| Crystal | Space group | Case | Theory | Remark | Result | experiment |
|---|---|---|---|---|---|---|
| Co-Al compound CoAl$_3$ | P6$_3$/mmc, No. 194 | uniaxial [0001] strain of +0.75% | PBEsol+DMFT | - | largest long-lived d-shell local moment in the paramagnetic state 0.021 μB; largest instantaneous d-shell magnetic moment 1.312 μB; quasiparticle mass enhancement factor m*/m$_b$ 1.116 | - |
| Au-In compound Au$_6$In | R-3, No. 148 | - | PBEsol | - | V/N 17.7 Å3/atom | - |
| Mg$_2$N$_4$SiSn | I-42m, No. 121 | - | r2SCAN | - | V/N 12.1 Å3/atom | - |
| Ca-In compound CaIn$_3$ | Pm-3m, No. 221 | - | PBEsol | - | formation energy from the elements -0.36 eV/atom | - |
| paraelectric LiNbO$_3$ | - | - | PBEsol | - | V/N 10.6 Å3/atom | volume = 10.29 Å³/atom (diffraction) |
| zirconium hafnium chromium carbide (ZrHfCrC) | P-6m2, No. 187 | - | SevenNet-l3i5 (machine-learned potential) | - | elastic tensor component C$_{44}$ 31.40 GPa; Poisson's ratio (Voigt–Reuss–Hill average) 0.375; isotropic aggregate V$_P$ 4.583 km/s; polycrystalline shear wave velocity 2.051 km/s; θ$_D$ from elastic constants 275.8 K | - |
| SnGeBi4Te8 | Cm | -1.5% uniaxial strain along [010] | HSE06@PBE | doubtful: the k-points may have missed a band edge, or a crossing of bands | calculated min. direct gap 0.254 eV | - |
| SeTe | P6$_3$/mmc, No. 194 | - | HSE06 | - | calculated electronic band gap 0.00 eV | Se0.5Te0.5 (alloy, P3121): optical gap = 0.75 eV (approximate, nominal composition, optical absorption) |